Task: estimate the HSE06 hybrid DFT result for AgGa2Mo in P4/mmm, no. 123.
Answer: E_f 0.05 eV atom⁻¹

Q: What does DFT (PBEsol) give for F6NiSn in R-3, no. 148 (uniaxially strained by -2% along [0001])?
A: The volume per atom is 13.1 Å³ per atom.
Experiment gives unstrained F6NiSn (R-3) a volume of 13.18 Å³/atom (diffraction).

Task: estimate the HSE06 hybrid DFT result for Cu2CdSnS2Te2 in Fmm2.
Answer: calculated band gap 0.54 eV

Task: estimate the MS2 result for CdSb2 in I4122 (+0.75% biaxial strain in the (110) plane).
Answer: calculated band gap 0.00 eV

Q: What does GFN1-xTB (tight binding) give for As2Ga3InP2 in R3m, no. 160 (shear strain of +3.38% between the [0001] and [1-100] directions)?
A: The lowest zone-center optical phonon frequency (negative if imaginary) is 31.85 cm-1.

Q: What does optB88-vdW give for Al2CuNi in P3m1, no. 156?
A: The density of states N(E) averaged over approximately E_F ± 0.2 eV is 0.416 states/eV per atom and the Fermi-surface average of v_F is 5.753 10⁵ m/s.

Q: What does WC give for As2KTa in I-42d, no. 122?
A: The E_f is -0.15 eV atom⁻¹.

Task: estimate the evGW@r2SCAN result for AlLaTe2 in Pm, no. 6.
Answer: calculated E_g (direct) 1.016 eV

Q: What does DFT (PBEsol) give for Cu6O8Si in F-43m, no. 216 (remark: without LO-TO splitting)?
A: The ω_max(Γ) is 820 cm-1.

Task: estimate the PBEsol+DMFT result for AuMoSe4 in P2/m, no. 10.
Answer: largest long-lived d-shell local moment in the paramagnetic state 0.476 μB, max. instantaneous d moment 1.881 μB and quasi-particle mass in units of the bare band mass 1.297

Q: What does HSE06 hybrid DFT give for HfO3Zn in Pnma, no. 62?
A: The calculated band gap is 4.68 eV.

Q: What does DFT (PBEsol) give for LiHfRhSi in F-43m (remark: without LO-TO splitting)?
A: The ω_max(Γ) is 436 cm-1.

Q: What does HSE06 hybrid DFT give for AuHf in P4/nmm, no. 129?
A: The volume per atom is 19.4 Å³ per atom.

Task: estimate the DFT (PBEsol) result for AsF6Fe in R-3, no. 148 (remark: not the ground state).
Answer: net magnetization 0.62 μB/atom

Task: estimate the DFT (PBEsol) result for In3LaN6Sc2 in P3m1, no. 156 (remark: without LO-TO splitting).
Answer: ω_max(Γ) 570 cm-1

Task: estimate the TM result for BiO2Sc2 in I4/mmm, no. 139.
Answer: volume per atom 17.0 Å³ per atom

Task: estimate the DFT (PBEsol) result for rhombohedral lanthanum aluminate in R-3c, no. 167 (under biaxial strain of -1.5% in the (0001) plane).
Answer: strain energy 6.840 meV per atom and mean in-plane stress σ_∥ (positive = tensile) -6.922 GPa

Q: What does r2SCAN meta-GGA give for CdHgMg2Se4 in Pm, no. 6 (under biaxial strain of +1% in the (100) plane)?
A: The calculated band gap is 1.26 eV.

Q: What does r2SCAN meta-GGA give for Hf2TiN in Immm?
A: The lowest zone-center optical phonon frequency (negative if imaginary) is 130.1 cm-1.

Task: estimate the DFT (PBEsol) result for Li2Sn2BrCl5 in P1.
Answer: elastic Debye temperature θ_D 165.9 K

Task: estimate the PET-OMat-S (machine-learned potential) result for AgCo2Hf in P4/mmm, no. 123.
Answer: E_f -0.07 eV atom⁻¹

Task: estimate the HSE06 hybrid DFT result for Al2Se5 in I4/m, no. 87.
Answer: calculated band gap 2.38 eV

Q: What does PET-OMAD-S (machine-learned potential) give for rock-salt ZrC in Fm-3m (+1.5% biaxial strain in the (110) plane)?
A: The lowest zone-center optical phonon frequency (negative if imaginary) is 369.1 cm-1.

Q: What does PET-OMat-S (machine-learned potential) give for white tin (tin) (under uniaxial strain of -3.6% in the [100] direction, other dimensions fixed)?
A: The strain energy is 6.654 meV per atom and the uniaxial stress (tension positive) is -2.078 GPa.

Q: What does AM05 give for MoTaTiW in F-43m, no. 216?
A: The density of states N(E) averaged over approximately E_F ± 0.2 eV is 1.154 states/eV per atom and the Fermi-surface average of v_F is 5.278 10⁵ m/s.

Task: estimate the r2SCAN meta-GGA result for Hf2CN4 in P-3m1.
Answer: electron effective mass m* 0.90 m0

Q: What does r2SCAN meta-GGA give for Ca2V2O7 (calcium pyrovanadate) in P-1, no. 2 (uniaxially strained by +1.5% along [010])?
A: The volume per atom is 13.3 Å³ per atom.

Q: What does PET-OMAD-S (machine-learned potential) give for CuHg in P-6m2, no. 187 (remark: without LO-TO splitting)?
A: The ω_max(Γ) is 192 cm-1.

Q: What does N12-SX give for HgKLiTe2 in I-4m2, no. 119?
A: The calculated E_g (direct) is 1.360 eV.

Q: What does HSE06 hybrid DFT give for AlCoIrSc in F-43m, no. 216?
A: The lowest zone-center optical phonon frequency (negative if imaginary) is 209.3 cm-1.

Task: estimate the DFT (PBEsol) result for NiRh2Ti3 in P4/mmm, no. 123.
Answer: volume per atom 14.0 Å³ per atom

Task: estimate the DFT (PBEsol) result for BiSTe in C2/m, no. 12 (uniaxially strained by +1.2% along [010]).
Answer: volume per atom 30.3 Å³ per atom